sodium monouranate in No. 65 was studied in HSE06, where its mean atomic volume equals 16.4 Å³ per atom. Experiment gives Na2UO4 (Pccn) a volume of 14.49 Å³/atom (diffraction).

Sn3SSe3Te2 in P3m1 (P3m1 order with 12% unlike pairs) was studied in r2SCAN+D3(BJ), where its mean atomic volume equals 27.7 Å³ per atom.

PbNb6O16 in Amm2 was studied in r2SCANh, where its mean atomic volume equals 12.9 Å³ per atom.

Ga2SiSe in Cm was studied in PBEsol, where its mean atomic volume equals 23.4 Å³ per atom.

hcp elemental magnesium (+3% biaxial strain in the (0001) plane) was studied in EAM (force field), where its mean atomic volume equals 23.8 Å³ per atom. In the lab, unstrained Mg (P63/mmc) shows a volume of 23.24 Å³/atom (diffraction).

Within SevenNet-l3i5 (machine-learned potential), Nb5Cr in No. 65 (+2% biaxial strain in the (001) plane) is found to have a mean atomic volume of 17.8 Å³ per atom.

Within HSEsol+SOC, Sc4CdCu2Zn in No. 166 is found to have a mean atomic volume of 18.4 Å³ per atom.

Within r2SCAN, scandium sesquiselenide in No. 70 (-2% biaxial strain in the (001) plane) is found to have a mean atomic volume of 23.6 Å³ per atom.

CF3I in No. 64 (at 0.5 GPa) was studied in r2SCAN+rVV10, where its mean atomic volume equals 18.6 Å³ per atom.

SnGe3 in P3m1 was studied in PBEsol, where its mean atomic volume equals 25.7 Å³ per atom.

Within PET-OMat-S (machine-learned potential), Pt4Co4Si3Ge in No. 6 is found to have a mean atomic volume of 13.0 Å³ per atom.

Within MACE-MPA-0+D3(BJ) (machine-learned potential), ordered ZnS0.6Se0.4 in No. 160 is found to have a mean atomic volume of 20.8 Å³ per atom.

Within SevenNet-l3i5 (machine-learned potential), magnesium orthostannate in No. 122 is found to have a mean atomic volume of 13.8 Å³ per atom.

Within r2SCAN+D3(BJ), C7H6N2 in No. 4 (at 0.5 GPa) is found to have a mean atomic volume of 8.9 Å³ per atom. Experimentally, C7H6N2 (P21) at ambient pressure has a volume of 9.55 Å³/atom (110 K, diffraction).

Within r2SCAN+D3(BJ), C28H16N2 in C2/c (at 1.5 GPa) is found to have a mean atomic volume of 9.1 Å³ per atom. In experiments on C28H16N2 (C2/c) at ambient pressure, the volume is 10.38 Å³/atom (190 K, diffraction).

Na2InH5 in P4/mmm was studied in LDA, where its mean atomic volume equals 13.7 Å³ per atom.